DFT results

BiSbS3 (R3m) by MACE-MPA-0 (machine-learned potential) → E_f 0.3 eV/atom
Ga1 Ge2 Ta1 (P6₃mc) by GGA-PBE → E_f 0.3 eV/atom
Ag3 Cu3 Sn2 (R3̄m) by DFT-LDA (remark: doubtful: it includes the strain energy of another functional's geometry) → E_f 0.1 eV/atom
silver gallium oxide (P4/mmm) by r²SCAN (remark: doubtful: it includes the strain energy of another functional's geometry) → E_f -0.8 eV/atom
Ba3 H7 Re1 (P6₃/mmc) by GGA-PBE → E_f -0.4 eV/atom
PbZrO3 (Pnma) by GGA-PBEsol (remark: doubtful: it includes the strain energy of another functional's geometry) → E_f -2.6 eV/atom
Al3 C3 In1 (P6̄m2) by PW91 (remark: doubtful: it includes the strain energy of another functional's geometry) → E_f 0.3 eV/atom
Al2 B1 In1 Sb4 (Pmm2) by revPBE → E_f 0.0 eV/atom
Bi1 O2 S2 Sb1 (Cmmm) by r²SCAN (remark: doubtful: it includes the strain energy of another functional's geometry) → E_f -0.5 eV/atom
Ba3Bi2O6 (I4/mmm) by rSCAN (remark: doubtful: it includes the strain energy of another functional's geometry) → E_f -2.2 eV/atom
Ga2 Ir1 Pt1 Sc4 (R3̄m) by GGA-PBE (remark: doubtful: it includes the strain energy of another functional's geometry) → E_f -0.8 eV/atom
Al2 As6 In5 P1 (Imm2) by GGA-PBEsol → E_f -0.3 eV/atom
yttrium scandate (P3m1) by WC → E_f -3.7 eV/atom
Ge1 O2 Zn1 (Cmc2₁) by vdW-DF-cx → E_f -1.4 eV/atom
Cd3 S1 Se2 (P3̄m1) by GGA-PBEsol → E_f -0.5 eV/atom
O10 Sb1 Ta3 (Pm) by SCAN (remark: doubtful: it includes the strain energy of another functional's geometry) → E_f -2.6 eV/atom
AgAuCl2 (R-3m) by GGA-PBE → E_f -0.1 eV/atom
ordered GaAs₀.₅Sb₀.₅ (P3m1) by GGA-PBE → E_f -0.2 eV/atom
C2 Ge1 Si2 (R3m) by TPSS (remark: doubtful: it includes the strain energy of another functional's geometry) → E_f 0.6 eV/atom
As1 Pb1 Sb1 Si1 (R3m) by rev-vdW-DF2 → E_f 0.2 eV/atom
S1 Se2 Te1 W2 (Cm) by MACE-MPA-0+D3(BJ) (machine-learned potential) → E_f -0.5 eV/atom
As1 Ga2 In2 N3 (Cm) by PET-OMAD-S (machine-learned potential) → E_f -0.1 eV/atom
O2 Pb1 Se1 Zr1 (P4/mmm) by r²SCAN (remark: doubtful: it includes the strain energy of another functional's geometry) → E_f -2.1 eV/atom
mercurous chloride (Pm3̄m) by PBEsol+D3(BJ) → E_f -0.2 eV/atom [measured: Hg2Cl2 (I4/mmm): formation enthalpy = -265.2 kJ/mol (compiled standard thermodynamic table)]
S4 Se4 Sn3 Ti1 (Cm) by BLYP (remark: doubtful: it includes the strain energy of another functional's geometry) → E_f -0.4 eV/atom
rhombohedral BiAlO₃ (R3c) by DFT-LDA → E_f -2.3 eV/atom
ordered Hf₀.₅Ti₀.₅C (Pmmn) by GGA-PBE → E_f -0.9 eV/atom
TbV7O12 (C2/m) by PBE+U → E_f -2.6 eV/atom
Ge1 Pd1 Pt3 Si3 (Pm) by r²SCAN → E_f -0.6 eV/atom
Ba1 O6 Sr1 Ta2 (Amm2) by GGA-PBE → E_f -2.7 eV/atom
L10 TiGa (P4/mmm) by PET-OMat-S (machine-learned potential) → E_f -0.5 eV/atom
Al2 Ba1 Hf1 O6 (Imm2) by GGA-PBE → E_f -2.9 eV/atom